Calculated properties

Crystal, Symmetry, Case, Functional, Result, measured
Ba2ZnGa4Ge3, P-4m2, "neutral gallium vacancy (site 2 of 3), cell size N_atoms = 30", DFT-PBEsol, average DOS within approximately ±0.4 eV of the Fermi level 0.309 states/eV per atom, -
Mo5Ge3C, P6_3/mcm, "molybdenum-site rhenium (8-fold site), substituted fraction x = 1/20", HISS, average DOS within approximately ±0.4 eV of the Fermi level 0.473 states/eV per atom, -
ZrPtIn5, P4/mmm, "neutral indium vacancy (11-fold site), cell size N_atoms = 28", DFT-PBEsol, average DOS within approximately ±0.4 eV of the Fermi level 0.429 states/eV per atom, -
Hf2PdNi3Al2, P3m1, "neutral interstitial palladium, cell size N_atoms = 32", DFT-r2SCAN, average DOS within approximately ±0.4 eV of the Fermi level 0.508 states/eV per atom, -
Ni3In, P63/mmc, "Al substituting for In, 1 in 6", OFR2, average DOS within approximately ±0.4 eV of the Fermi level 1.034 states/eV per atom; near-EF spin polarization -25.08 %; largest single-site spin moment (m_max) 0.219 Bohr magnetons, -
PtNi5Al6, Cmmm, -, r²SCAN+rVV10, average DOS within approximately ±0.4 eV of the Fermi level 0.417 states/eV per atom, -
Mn2CrGeS6, R3, "neutral interstitial germanium, cell size N_atoms = 30", DFT-HSE06, average DOS within approximately ±0.4 eV of the Fermi level 0.166 states/eV per atom; near-EF spin polarization 33.15 %; total spin magnetic moment of the cell 29.43 Bohr magnetons; largest single-site spin moment (m_max) 3.939 Bohr magnetons, -
Si2CGe, Pmm2, -, DFT (LDA), average DOS within approximately ±0.4 eV of the Fermi level 0.117 states/eV per atom, -
quadruple perovskite LaCr4Cu3O12, -, -, DFT-PBEsol, average DOS within approximately ±0.4 eV of the Fermi level 0.433 states/eV per atom; near-EF spin polarization 66.11 %; largest single-site spin moment (m_max) 1.760 Bohr magnetons, "ordered moment 1.6 μB (for Cr, 5 K, neutron powder diffraction)"
LaPt4Ag, F-43m, "silver-site gold, substituted fraction x = 1/4", BLYP, average DOS within approximately ±0.4 eV of the Fermi level 0.616 states/eV per atom, -
Zr4IrGa, I422, "neutral zirconium vacancy, cell size N_atoms = 24", DFT-r2SCAN, average DOS within approximately ±0.4 eV of the Fermi level 1.020 states/eV per atom, -
HfTaNi6, P-6m2, "Pt substituting for Ni (site 1 of 2), 1 in 18", DFT-HSE06, average DOS within approximately ±0.4 eV of the Fermi level 0.277 states/eV per atom, -
TaMnPt2, P4/mmm, "neutral antisite platinum on the tantalum sublattice, cell size N_atoms = 32", DFT-PBEsol, average DOS within approximately ±0.4 eV of the Fermi level 0.532 states/eV per atom; near-EF spin polarization -24.60 %; total spin magnetic moment of the cell 19.55 Bohr magnetons; largest single-site spin moment (m_max) 2.947 Bohr magnetons, -
W5GeSi9, I4mm, "tungsten-site niobium (site 1 of 5), 5% Nb-doped", rev-vdW-DF2, average DOS within approximately ±0.4 eV of the Fermi level 0.163 states/eV per atom, -
Zr3SnTe8, P6_3mc, "neutral argon interstitial, cell size N_atoms = 24", DFT-HSE06, average DOS within approximately ±0.4 eV of the Fermi level 0.290 states/eV per atom, -
Nb3V8Mo, P3m1, -, DFT-HSE06, average DOS within approximately ±0.4 eV of the Fermi level 0.555 states/eV per atom, -